First-principles data

DFT (PBEsol) run on Sc3C2F(11-20) surface in P-3m1, trigonal, film thickness 8.3 Å finished: ionisation energy = 3.33 eV
DFT (r2SCAN) run on CsCl-type iron monoaluminide(1 1 0) surface, film thickness 6.2 Å finished: net magnetization = 1.12 μB/atom
DFT (PBE) run on Ga2TeSe, 2D sheet (remark: doubtful) finished: electron affinity = 3.98 eV
DFT (PBEsol) run on Fe4ZrHf in P-6m2, hexagonal, neutral iron vacancy (VFe) (site 3 of 3), 36 atoms per supercell finished: mean outward NN displacement Δr around the defect = -0.022 Å, largest atomic shift in the host crystal = 0.049 Å
DFT (r2SCAN) run on niobium diselenide in P63/mmc, hexagonal, 2D sheet, 3 ML finished: work function φ = 5.73 eV [observed: NbSe2 (P63/mmc): work function 5.9 eV]
PBE+D3(BJ) run on W2Ta2Se5Te3 in P3m1, trigonal, neutral tellurium antisite on the tungsten site (TeW) (next to 6 Se), 36 atoms per supercell finished: density of states within about 0.4 eV of the Fermi energy = 0.429 states/eV per atom
SevenNet-l3i5 (machine-learned potential) run on AlGa3N4 in P-43m, cubic, neutral hydrogen in an interstitial position (H_{i}), supercell size: 32 atoms, reference: pure elements finished: E_form = 1.59 eV
DFT (r2SCAN) run on Pt2ThSi2(1 0 0) surface in P4/nmm, tetragonal, film thickness 8.5 Å finished: work function φ = 4.05 eV